Calculations on Tb(SeO3)F (P21/m) with HSE06 (remark: 4f levels left out) yield a calculated direct gap Eg^dir of 5.71 eV.
Calculations on Ba24ZrMo7O48 (P1) with r2SCAN yield an average volume per atom of 16 A^3/atom.
With r2SCANh, we obtain for Cu8Sn3MoSe4S8 (Cm) a calculated energy band gap of 1.0 eV.
With PBEsol, we obtain for V5GeSi2 (I4/mcm) a shear modulus of 126 GPa and an elastic modulus (E) of 311 GPa.
Calculations on SrAu5Zn (I-4m2) with r2SCAN yield an average volume per atom of 20 A^3/atom.
Measurements on BaV2O6 (C222) find a bulk modulus of 50 GPa (powder X-ray diffraction in a diamond anvil cell below 4 GPa). With r2SCAN, we obtain for barium metavanadate (BaV2O6) (Pnma) a bulk modulus of 61 GPa.
With r2SCAN, we obtain for Al7RhRu8O32 (P-1) an average volume per atom of 10 A^3/atom.
With r2SCAN+rVV10, we obtain for La3Ni3Bi (Cmcm) a mean energy for a set of vacant lattice sites of 1.23 eV.
With r2SCAN, we obtain for Mg4Nb2O9 (P-3c1) an electron polaron level depth (E_CBM − ε_pol) of 1.71 eV and a self-trapping energy EST for electrons of 0.58 eV.
With PBE0, we obtain for ZnTi8Sn7F48 (Fm-3m) a ρ of 3.01 g/cm^3 and a signed distance to the hull of all other phases (positive above) of 28 meV atom⁻¹.
With r2SCAN+rVV10, we obtain for CdInSbTe (Pmn21) a bulk modulus of 44 GPa.
Calculations on the (111) surface of Ni7Ge4 (Cmcm) (no spin) with r2SCAN yield a surface energy of 1.5 J m-2.
With r2SCAN+rVV10, we obtain for La3Pt2Cu (Cmcm) a bulk modulus of 77 GPa.
Calculations on AgZnB4C16N16 (C2/m) with r2SCAN+rVV10 yield an average volume per atom of 15 A^3/atom.
Calculations on interstitial H in CsC2N5 (C2/c) with r2SCAN yield a single-atom hydrogen binding energy in the host of -1.23 eV, a volume change on inserting one H atom of 2.3 Å³ and a ΔM_tot of the cell on adding one H atom of 1 Bohr magnetons.
Calculations on Ca2ZrO4 (Pbca) with r2SCAN yield a magnetic moment per atom of 0.0 Bohr magnetons per atom.
With r2SCAN+U, scaled to measurement, we obtain for CNGS (Ca3Ga3NbSi2O14) (P321) an Eem(Mn²⁺) from r²SCAN+U of 2.10 eV.
With PBEsol, we obtain for orthorhombic palladium monogermanide (101) a WF of 4.8 eV.
Calculations on PdGa7Al8Sb16 (P1) with PBEsol yield a ρ of 4.98 g/cm^3, a signed distance to the hull of all other phases (positive above) of 77 meV atom⁻¹ and an electronic DOS g(EF) of 0.30 per eV per atom.
With r2SCAN+U+rVV10, we obtain for rhombohedral Bi2Te3 (R-3m) a sliding energy barrier of 2.91 meV/Å^2.
With r2SCAN, we obtain for SmNiZn2 (112) (Cmcm) (NSP calculation) a surface energy of 1.3 J m-2.
Calculations on Pt5Sn2 (112) (P4/mmm) with r2SCAN (remark: on (112), nearest to Pt) yield an energy barrier for H2O dissociation from the molecularly adsorbed state (r²SCAN) of 0.76 eV, a r2SCAN activation energy for H2O dissociation from the gas phase of 0.42 eV, a final-state energy for H2O dissociation onto adjacent sites (r2SCAN) of 0.08 eV and an ETS(H2O dissociation, r²SCAN) of 0.42 eV.
With r2SCAN+rVV10, we obtain for ScSbTe3 (R3m) an average volume per atom of 31 A^3/atom.
With vdW-DF-cx, we obtain for Hf3Se5 (P31m) (remark: the magnetic order is undecided) a largest atomic magnetic moment of 0.09 Bohr magnetons, a net magnetization of 0.06 T and an abs(P(EF)) of 10 %.
Calculations on BiNi4O8 (0001) (R-3m) with r2SCAN yield a ΔE_ads(H2O) at the r²SCAN level of -0.92 eV, a ΔE_ads(NH3) at the r²SCAN level of -0.86 eV and a ΔEad(H2O) − ΔEad(NH3) from DFT with r²SCAN of -0.058 eV.
Calculations on pyrite-type MgTe2 (Pa-3) with HSE06 yield a calculated direct gap Eg^dir of 1.84 eV.
With r2SCAN, we obtain for L10 FePd (P4/mmm) (face: (0 0 1)) a weighted surface energy of the Wulff shape of 1.90 J m-2, a Wulff area fraction of the main facet family of 44 %, an equilibrium crystal shape (ECS) flatness of 1, an elongation of the Wulff shape of 1.039, a sphericity of the equilibrium crystal shape of 0.96 and a formation energy of a 5 nm nanoparticle of 0.085 eV atom⁻¹.
Experiment gives As2Te3 (C2/m) a band gap of 1.0 eV (298 K). Calculations on arsenic telluride (As2Te3) (P21/m) with HSE06+D3 yield a calculated energy band gap of 0.3 eV.
When V5Si3 (I4/mcm) is measured, the formation enthalpy is -400 kJ/mol (298 K). With r2SCAN, we obtain for W5Si3-type pentavanadium trisilicide a formation enthalpy of -0.6 eV atom⁻¹.
With PBEsol, we obtain for InAlBi2 (I-42d) a calculated energy band gap of 0.0 eV.
Calculations on InGaBr3 (P21/c) with HSE06 with spin-orbit coupling where it matters, at 300 K yield a density of states effective mass of holes calculated with the HSE06 hybrid functional of 3.01 m_e.
Calculations on the (211) surface plane of calcium tetraboride (CaB4) (P4/mbm) with r2SCAN yield a surface energy of 2.0 J m-2.